DFT results

PBE0 run on barium yttrium tantalate (Ba2YTaO6) (Fm-3m, no. 225) finished: calculated E_g = 5.75 eV; vs experiment: band gap 4.6 eV (powder, diffuse reflectance)
r2SCAN0 run on 1T-zirconium disulfide finished: mean atomic volume = 23.9 Å3/atom
r2SCAN-L run on zinc-blende GaSb (F-43m) finished: cell length a = 6.151 Å; vs experiment: a = 6.095 Å (zincblende, 77 K)
r2SCAN run on Sr-122 (SrFe2As2) (I4/mmm, no. 139) (remark: in its own antiferromagnetic order) finished: magnetic moment = 0.00 μB per atom
HISS run on argyrodite-type Ag7AsS6, using the r²SCAN-relaxed structure finished: calculated min. direct gap = 1.92 eV
r2SCAN+D3 run on SrMg3SiN4 (I4_1/a, no. 88) finished: mean atomic volume = 12.3 Å3/atom; vs experiment: volume 12.40 Å³/atom (293 K, diffraction)
r2SCAN+rVV10, corrected for spin-orbit coupling run on chalcopyrite copper gallium telluride finished: formation energy from the elements = -0.31 eV per atom; vs experiment: formation enthalpy -168.2 kJ/mol
revPBE run on antifluorite diberyllium boride (Fm-3m, no. 225) finished: cell length a = 4.597 Å; vs experiment: a = 4.67 Å (cubic)
MS2 run on UN (Fm-3m) finished: magnetic moment = 0.62 μB per atom
optB88-vdW run on AlB2-type magnesium diboride (P6/mmm, no. 191) finished: P-wave velocity = 10.7 km s⁻¹, transverse sound speed c_T = 6.67 km s⁻¹, T_D = 1002 K; vs experiment: Debye temperature 1050 K (calorimetric, specific heat)
r2SCAN0 run on ceria (CeO2) (remark: without LO-TO splitting) finished: highest optical phonon frequency at Γ = 462 cm^-1; vs experiment: highest zone-centre phonon 465 cm⁻¹ (fluorite)
B3LYP run on K3Ta2AsSe11 (Cc), on the r2SCAN+rVV10 structure finished: calculated min. direct gap = 2.42 eV
r2SCAN run on Ag7PbP3S12 (P2_1/c, no. 14) finished: b-axis lattice constant = 9.925 Å, c = 21.338 Å, angle between the a and c axes = 119.00 °
MS2 run on MnP-type chromium arsenide finished: formation energy from the elements = -0.36 eV per atom
PBE run on Ca4PrO(BO3)3 (Cm) (remark: 4f levels left out) finished: calculated E_g = 4.34 eV
HSE06+D3 run on chalcopyrite silver gallium telluride finished: cell length a = 6.270 Å, c = 11.907 Å; vs experiment: a = 6.283, c = 11.94 Å (chalcopyrite)
RPBE run on Nd10OSe14 (I41/acd) finished: cell length a = 15.932 Å, c = 21.056 Å; vs experiment: a = 15.598, c = 20.629 Å (293 K, diffraction)
rev-vdW-DF2 run on cubic zirconia (Fm-3m, no. 225) finished: calculated E_g = 3.34 eV; vs experiment: band gap 5.8 eV (cubic fluorite, indirect)
LDA run on GdFe3(BO3)4 (R32) finished: K_0 = 181 GPa
BEEF-vdW run on PbAlO(BO3) (Pnma, no. 62) finished: calculated E_g = 3.07 eV
r2SCAN run on cobalt triphosphide (CoP3) (Im-3, no. 204) finished: cell length a = 7.687 Å; vs experiment: a = 7.707 Å (skutterudite, 298 K)
r2SCAN+rVV10 run on half-Heusler HfPdSn finished: mean atomic volume = 20.9 Å3/atom; vs experiment: volume 20.83 Å³/atom (diffraction)
OFR2 run on NaMnF3 (Pnma) finished: spin moment per Mn atom = 4.12 Bohr magnetons
r2SCAN run on rock-salt LiCl (Fm-3m) finished: P-wave velocity = 5.63 km s⁻¹, transverse sound speed c_T = 3.37 km s⁻¹, T_D = 433 K; vs experiment: longitudinal speed of sound 5.17 km/s (rock salt, 300 K, Hill average of single-crystal constants, ultrasonic pulse), transverse speed of sound 3.108 km/s (rock salt, 300 K, Hill average of measured single-crystal constants, ultrasonic pulse), Debye temperature 422 K (calorimetric, limit T to 0 K)
r2SCAN0 run on lanthanum calcium oxyborate (Ca4LaO(BO3)3) (Cm, no. 8) finished: formation energy from the elements = -3.26 eV per atom
PET-MAD (a learned potential that was trained on r2SCAN), at its own relaxed structure and not DFT's run on HfAu (P4/nmm, no. 129) finished: mean atomic volume = 19.3 Å3/atom
PBE+U run on orthorhombic YFeO3 (Pnma) finished: formation energy from the elements = -2.79 eV per atom
r2SCAN+D3 run on Mg7Si4O14(OH)2 (C2) (remark: in the model cell's axes, which needn't be the real crystal's) finished: elastic stiffness coefficient c11 = 276 GPa, elastic stiffness coefficient c12 = 70.5 GPa, elastic stiffness coefficient c13 = 93.0 GPa, elastic stiffness coefficient c33 = 299 GPa, elastic stiffness coefficient c44 = 96.5 GPa, elastic stiffness coefficient c66 = 90.8 GPa
r2SCAN+rVV10 run on RbInS2 (C2/c) finished: cohesive energy (E_c) = 3.58 eV per atom
r2SCAN+rVV10 run on silver phosphate (Ag3PO4) (P-43n, no. 218) finished: formation energy from the elements = -1.24 eV per atom; vs experiment: formation enthalpy -988.31 kJ/mol
PBEsol run on TlInP2Se6 (P-1, no. 2) finished: mean atomic volume = 26.2 Å3/atom; vs experiment: volume 26.06 Å³/atom (175 K, diffraction)
r2SCANh run on manganese sulfate (MnSO4) (Cmcm, no. 63) finished: calculated E_g = 5.37 eV